First-principles data

| formula | symmetry | system | method | remark | highest zone-center phonon frequency [cm-1] | lab value |
|---|---|---|---|---|---|---|
| tetragonal ordered Ta1.5Nb0.5W | P4/mmm, no. 123 | - | HSE06 hybrid DFT | without LO-TO splitting | 207 | - |
| orthorhombic InTl3Fr2Cl6 | Amm2, no. 38 | - | r2SCAN meta-GGA | without LO-TO splitting | 161 | - |
| monoclinic Zn2As3Br | C2/c, no. 15 | - | DFT (PBEsol) | without LO-TO splitting | 269 | - |
| cubic InScLiCa | F-43m, no. 216 | - | SOGGA | without LO-TO splitting | 288 | - |
| rhombohedral Ag8SF6 | R-3, no. 148 | - | DFT (PBEsol) | without LO-TO splitting | 368 | - |
| tetragonal GaAlS5 | I-4, no. 82 | - | DFT (PBEsol) | without LO-TO splitting | 466 | - |
| Na2YBiTe3Se | Pm | +2% biaxial strain in the (010) plane, other dimensions held | r2SCAN meta-GGA | without LO-TO splitting | 179 | - |
| Sb2S2Se | R-3m | -2.25% biaxial strain in the (0001) plane | rVV10 | without LO-TO splitting | 273 | - |
| tetragonal InRhHf4 | P4/mmm, no. 123 | (001) biaxial strain, ε = +1.2% | PET-OMAD-S (machine-learned potential) | without LO-TO splitting | 160 | - |
| tetragonal CdAuNi2 | P4/mmm, no. 123 | -0.5% [100] uniaxial strain | r2SCAN meta-GGA | without LO-TO splitting | 225 | - |
| monoclinic YSc5N6 | P2/m, no. 10 | - | DFT (PBEsol) | without LO-TO splitting | 647 | - |
| tetragonal ZrMgBaSe4 | P4/nbm, no. 125 | (001) biaxial strain, ε = +1.6% | HSE06 hybrid DFT | without LO-TO splitting | 338 | - |
| MoMn3Ge2C2 | P3m1 | - | SevenNet-l3i5 (machine-learned potential) | without LO-TO splitting | 569 | - |
| rhombohedral Pd3PtSr2 | R-3m, no. 166 | - | MACE-MPA-0 (machine-learned potential) | without LO-TO splitting | 190 | - |
| tetragonal Mn2B | I4/mcm, no. 140 | - | HSE06 hybrid DFT | without LO-TO splitting | 634 | - |
| tetragonal SnY2CaC | P4/mmm, no. 123 | - | PET-MAD-S 1.6 (machine-learned potential) | without LO-TO splitting | 433 | - |
| CaF2 | Fm-3m | +3.38% shear strain between [001] and [110] | DFT (PBEsol) | without LO-TO splitting | 322 | unstrained CaF2 (fluorite, Fm-3m): highest zone-centre phonon 323 cm⁻¹ (single crystal, 300 K, Raman spectroscopy) |
| triclinic Na2AsPS4 | P1, no. 1 | -1% [001] uniaxial strain | DFT (PBEsol) | without LO-TO splitting | 502 | - |
| orthorhombic FeMnSi8 | Cmmm, no. 65 | - | r2SCAN meta-GGA | doubtful; without LO-TO splitting | 442 | - |
| PbSe2 | I4/mcm | - | DFT-LDA | without LO-TO splitting | 261 | - |
| hexagonal NbZrSiC | P-6m2, no. 187 | - | DFT (PBEsol) | without LO-TO splitting | 600 | - |
| CuPt | P4/mmm | - | DFT (PBEsol) | without LO-TO splitting | 241 | - |
| orthorhombic TaInO4 | Cmmm, no. 65 | applied [010]–[100] shear of +1.5% | DFT (PBEsol) | without LO-TO splitting | 792 | unstrained TaInO4 (P2/c): highest zone-centre phonon 829 cm⁻¹ (powder, Raman scattering) |
| monoclinic Bi3Al3Cd2ZnSe3 | Cm, no. 8 | - | DFT (PBEsol) | without LO-TO splitting | 332 | - |
| FrLuSe2 | R-3m | - | r2SCAN meta-GGA | without LO-TO splitting | 169 | - |
| TaNbGe | Fmmm | +2% uniaxial strain along [001], other dimensions held | DFT (PBEsol) | without LO-TO splitting | 297 | - |
| rhombohedral Cd4Mg3S5Se2 | R3m, no. 160 | - | r2SCAN meta-GGA | without LO-TO splitting | 382 | - |
| tetragonal ordered Pt2Ge0.5Si0.5 | P4/mmm, no. 123 | - | HSE06 hybrid DFT | without LO-TO splitting | 390 | - |
| tetragonal ordered Cd0.6Hg0.4Te | I-4m2, no. 119 | - | r2SCAN meta-GGA | without LO-TO splitting | 153 | - |
| rhombohedral Bi | - | (11-20) biaxial strain, ε∥ = +1.6%, ε⊥ = 0 | DFT (PBEsol) | without LO-TO splitting | 98 | unstrained Bi (A7, R-3m): highest zone-centre phonon 2.9 THz (A1g mode, pump-probe coherent phonon) |
| tetragonal ZnPdLa2As2O2 | P-4m2, no. 115 | under uniaxial strain of +1.6% in the [100] direction, other dimensions fixed | MACE-MPA-0 (machine-learned potential) | without LO-TO splitting | 388 | - |
| tetragonal ZnPt2Sc | I4/mmm, no. 139 | - | HISS | without LO-TO splitting | 280 | - |